Simulation summary

When CaLa2TiO6 in P21/c (+1.5% axial strain in the [010] direction) is calculated with PBEsol, the volume is 13.4 Å^3/atom. When ordered PtSe0.5Te1.5 in Pm is calculated with WC (remark: doubtful: it includes the strain energy of another functional's geometry), the energy per atom referenced to the Cm atomic arrangement is -1.160 meV/atom. When ordered Sr0.5Ca0.5TiO3 in P4/mmm is calculated with PBE+U, the volume is 12.2 Å^3/atom. We ran PBE on a 2D form of BiSbSe3 (-1.2% in-plane biaxial strain) and found that its electron effective mass is 0.12 m0. We ran r²SCAN on cubic perovskite potassium niobate (+1.2% axial strain in the [111] direction) and found that its volume is 12.8 Å^3/atom. As measured, unstrained KNbO3 (P4mm) has a volume of 12.98 Å³/atom (diffraction). When PtNiAl2 in P21 (+1.6% biaxial strain in the (010) plane, other dimensions held) is calculated with PBE, the energy relative to the unstrained structure is 8.156 meV/atom and the average of the two in-plane principal stresses (tension taken as positive) is 5.682 GPa. We ran PET-OMat-S (machine-learned potential) on LiScCo4Se8 in F-43m (remark: without LO-TO splitting) and found that its highest phonon wavenumber at q = 0 (without LO–TO splitting) is 282 1/cm. We ran PBE+D3(BJ) on ordered Zn0.25Cd0.75Se in I-42m (-1.6% axial strain in the [110] direction) and found that its energy relative to the unstrained structure is 0.571 meV/atom and its applied uniaxial stress (σ > 0 for tension) is -0.500 GPa. We ran PBEsol on ordered InP0.5As0.5 in P-4m2 (+1.5% axial strain in the [001] direction) and found that its volume is 26.9 Å^3/atom. We ran PBE on a 2D form of WVSe3Te (lattice parameters set to WMoSe3Te values) and found that its electronic DOS in a window of about ±0.2 eV centered on the Fermi energy is 0.449 states/eV per atom, its spin polarization near E_F is -23.23 % and its largest local magnetic moment (spin contribution) is 0.679 Bohr magnetons. We ran PBEsol on ordered LiCd0.5Zn0.5P in R3m (remark: doubtful) and found that its static dielectric constant κ is 17.0. When Hf4Zr3Mn in Pmm2 (+3.38% shear deformation between [001] and [010]) is calculated with PBE, the electronic DOS in a window of about ±0.2 eV centered on the Fermi energy is 0.999 states/eV per atom, the spin polarization near E_F is 9.07 %, the largest local magnetic moment (spin contribution) is 3.260 Bohr magnetons, the energy relative to the unstrained structure is 2.412 meV/atom and the tangential stress is 1.004 GPa. We ran PBE on KYCd2Cl8 in Cm (remark: doubtful: it includes the strain energy of another functional's geometry) and found that its formation enthalpy is -1.58 eV/atom. We ran PBEsol on Pb2ZnSe3 in I4/mmm (remark: doubtful) and found that its electronic DOS in a window of about ±0.2 eV centered on the Fermi energy is 0.041 states/eV per atom. We ran optB86b-vdW on MoSeTe in R3m ((0001) biaxial strain, ε = +1.2%) and found that its energy relative to the unstrained structure is 3.476 meV/atom and its average of the two in-plane principal stresses (tension taken as positive) is 2.024 GPa. When Ti2Nb2MoC5 in R-3m is calculated with PBE, the electronic DOS in a window of about ±0.2 eV centered on the Fermi energy is 0.339 states/eV per atom. We ran r²SCAN on tin(II) telluride in P63/mmc (initial structure: NiAs type) and found that its ρ is 6.203 g/cm^3, its mean nearest-neighbor separation is 3.213 Å, its lattice parameter a is 4.399 Å, its c lattice constant is 7.869 Å and its min. NN distance for Sn is 3.213 Å. As measured, SnTe (Fm-3m) has a density of 6.45 g/cm³ (298 K). When a 2D form of ordered Hf0.5Zr0.5SeTe (+3% in-plane biaxial strain) is calculated with PBEsol, the mean nearest-neighbor separation is 2.740 Å, the z_max − z_min of the atomic positions is 3.259 Å, the minimum distance from Te to its nearest neighbors is 2.896 Å and the longest Te bond length in the first coordination shell is 2.922 Å. When ordered PbHf0.5Ti0.5O3 in P4mm is calculated with SCAN, the computed E_g (direct) is 3.197 eV. We ran rSCAN on Cr2AlVSe6 in R3 and found that its net magnetic moment μ is 0.80 μB per atom. We ran RPBE on WMo in Cmmm (+4.5% shear strain between [100] and [001]) and found that its computed energy gap is 0.00 eV. When TaNbSi2 in R-3m (at 8 GPa) is calculated with PBEsol, the electronic DOS in a window of about ±0.2 eV centered on the Fermi energy is 0.616 states/eV per atom and the mean carrier speed at the Fermi energy is 5.162 10⁵ m/s. We ran PW91 on Ga2AlN3 in Imm2 and found that its electron effective mass is 0.22 m0. When CoNiO3 in R-3 ((0001) biaxial strain, ε = -3%) is calculated with PBEsol (remark: doubtful), the energy relative to the unstrained structure is 20.88 meV/atom. We ran PBE on sodium bismuth fluoride in R-3m and found that its volume is 15.5 Å^3/atom. We ran PBE on ordered ZrGe0.5Si0.5O4 in R3m (at p = 1.5 GPa) and found that its lattice parameter a is 5.919 Å, its c lattice constant is 29.11 Å, its ρ is 2.319 g/cm^3, its mean nearest-neighbor separation is 1.727 Å, its minimum distance from Si to its nearest neighbors is 1.629 Å and its longest Si bond length in the first coordination shell is 1.636 Å. When titanium dioxide in P6222 is calculated with PBE, the electron effective mass is 1.19 m0. When TiO2 (anatase, I41/amd) is measured, the electron mass is 1 m_e (approximate). When TaWRh3Cu in R3m (on the lattice of TaWCo3Cu) is calculated with LDA, the mean nearest-neighbor separation is 2.437 Å and the average distance from the Rh site to its 6 nearest neighbors is 2.332 Å. We ran LDA on GeMoCSn in Pmm2 and found that its computed energy gap is 0.00 eV. We ran PBEsol on NbMo in Pm-3m and found that its ρλ product along [001] is 6.196 10⁻¹⁶ Ω m². We ran PBE on Mn4Bi3As in P-6m2 and found that its ρ is 8.910 g/cm^3, its mean nearest-neighbor separation is 2.745 Å, its lattice parameter a is 4.136 Å, its c lattice constant is 11.59 Å and its average distance from the Bi site to its 6 nearest neighbors is 2.821 Å. We ran r²SCAN on Ba2AuSbS4 in Pmmm and found that its formation enthalpy is -1.10 eV/atom.